Calculated properties

Crystal & Symmetry & Theory & Result & observed \\
\hline
LaYO3 & C2/m & DFT-PBEsol & mass density 6.31 g cm⁻³; decomposition energy (negative if stable) 43 meV per atom & - \\
CuV$_2$O$_6$ & P-1, no. 2 & r2SCAN+U+rVV10 & calculated band-gap energy 1.15 eV & - \\
KLa$_2$AuO$_4$ & P-3m1, no. 164 & DFT (r2SCAN) & formation enthalpy -2.62 eV/atom & - \\
YAu$_3$Zn$_2$ & Pmmn, no. 59 & DFT (r2SCAN) & shear modulus of elasticity 27 GPa; E 75 GPa & - \\
CsRbPdGe$_2$ & P-1, no. 2 & r2SCAN+rVV10 & calculated band-gap energy 0.00 eV & - \\
inverse spinel Cd2SnO4 & Imma & DFT (r2SCAN) & cell volume per atom 14.0 A^3/atom & Cd2SnO4 (Pbam): volume 12.51 Å³/atom (diffraction) \\
rhombohedral Al$_4$C$_3$ & - & DFT (r2SCAN) & mass density 2.99 g cm⁻³; decomposition energy (negative if stable) -224 meV per atom; atomization energy per atom 5.54 eV/atom & density 2.99 g/cm³ (theoretical density) \\
Cs$_6$Pt$_5$(02-21) & R-3, no. 148 & DFT (r2SCAN) & surface energy 0.34 J m⁻² & - \\